Simulation summary

Crystal & Space group & Case & Method & Remark & Formation enthalpy [eV/atom] & observed \\
\hline
tetragonal CaIr2In2 & I4/mmm & Fmmm input geometry & DFT-PBEsol & - & -0.3 & - \\
trigonal NbW2S5Se & P3m1 & - & rev-vdW-DF2 & - & -0.8 & - \\
monoclinic LiMgSc8Au2Zn4 & P2/m & - & DFT (r2SCAN) & - & -0.4 & - \\
CrTa4NbSi6 & P2/m & - & DFT-PBEsol & - & 0.0 & - \\
hexagonal Y3CuSnSe7 & P6_3 & - & DFT (r2SCAN) & - & -1.5 & - \\
tetragonal Ni2TlSe2 & I4/mmm & - & DFT (r2SCAN) & - & -0.3 & - \\
tetragonal ZrPt2Cu & I4/mmm & - & RPA@r2SCAN & - & -0.9 & - \\
cubic Cu3Mg & Pm-3m & - & DFT-PBEsol & - & 0.0 & - \\
MoW3Te8 & Cm & - & rVV10 & - & 0.0 & - \\
tetragonal Cd4MgO5 & I4/m & - & MACE-MPA-0 (machine-learned potential) & - & -1.5 & - \\
cubic CaGeTe2 & Fd-3m & - & DFT-PBEsol & - & -0.8 & - \\
trigonal Hg2Cd6S7Se & P3m1 & - & TPSS & doubtful: it includes the strain energy of another functional's geometry & -0.5 & - \\
monoclinic In5Te6 & C2/m & - & optB88-vdW & doubtful: it includes the strain energy of another functional's geometry & -0.3 & - \\
orthorhombic strontium metaplumbate & Imma & - & DFT (r2SCAN) & - & -1.9 & SrPbO3 (Pnma): formation enthalpy -949.4 kJ/mol (powder, 298.15 K, isoperibol solution calorimetry in 6M HCl) \\
rhombohedral Sc4Pd3In & R-3m & - & PET-OMat-S (machine-learned potential) & - & -0.8 & - \\
Ti4Si3Ge & P2/m & - & WC & - & -0.6 & - \\